DFT results

Q: What does GGA-PBEsol give for CsSbF4 in C2 (on the lattice of CsAsF4)?
A: The computed smallest direct gap is 4.246 eV.

Task: estimate the HSE result for BaCdAsF in P4/nmm (+0.75% uniaxial strain along [001]).
Answer: computed smallest direct gap 1.720 eV and hole mass (harmonic mean over directions) 0.413 m_e

Q: What does B1WC give for ordered RbNaAgSb0.5P0.5 in Pm, monoclinic?
A: The computed smallest direct gap is 1.855 eV and the median energy of the optical transitions is 3.741 eV.

Task: estimate the HSE result for Cd4S3Te3Zn2 in Cm, monoclinic (biaxially strained by +0.5% in the (001) plane).
Answer: computed smallest direct gap 1.020 eV, energy relative to the unstrained cell 0.269 meV/atom and mean in-plane stress, positive in tension 0.477 GPa

Q: What does mBJ give for double perovskite Ba2O6SbY (+2.25% [110]/[001] shear strain)?
A: The computed smallest direct gap is 5.339 eV.

Q: What does HSE give for monoclinic copper germanium sulfide (+2.25% [001]/[010] shear strain)?
A: The computed smallest direct gap is 1.437 eV, the energy relative to the unstrained cell is 1.128 meV/atom and the shear stress is 0.887 GPa.
Experimentally, unstrained Cu2GeS3 (Cc) has a band gap of 1.59 eV (exciton photoluminescence).

Q: What does rVV10 give for krypton in P6_3/mmc, hexagonal (pressure: 0.5 GPa)?
A: The computed smallest direct gap is 6.822 eV.
Experimentally, Kr (solid, Fm-3m) at ambient pressure has a band gap of 11.7 eV (from Wannier series limit, n=2 and 3 lines, optical exciton series).

Q: What does HSE06+D3 give for molybdenum disulfide in P-6m2, hexagonal (biaxially strained by +1.5% in the (0001) plane)?
A: The computed smallest direct gap is 2.035 eV, the energy relative to the unstrained cell is 6.977 meV/atom and the mean in-plane stress, positive in tension is 4.210 GPa.

Task: estimate the GGA-PBEsol result for CuInS3Sr in Cmcm, orthorhombic (-1.5% strain along the [001] axis, no transverse cell relaxation).
Answer: computed smallest direct gap 0.598 eV

Task: estimate the r2SCAN+D3(BJ) result for C6FI2N3O6 in C2, monoclinic (pressure: 1 GPa).
Answer: computed smallest direct gap 2.113 eV

Task: estimate the RS-DDH result for C14H14N4O6 in P-1, triclinic (+2.4% strain along the [010] axis, no transverse cell relaxation).
Answer: computed smallest direct gap 5.135 eV

Q: What does HSE give for SrCaMgH6 in P3m1?
A: The computed smallest direct gap is 4.163 eV, the shear modulus (Hill average) is 38.88 GPa, the Young's modulus (Hill average) is 92.29 GPa, the elastic constant C11 is 101.3 GPa, the elastic constant C12 is 16.96 GPa and the elastic constant C13 is 27.59 GPa.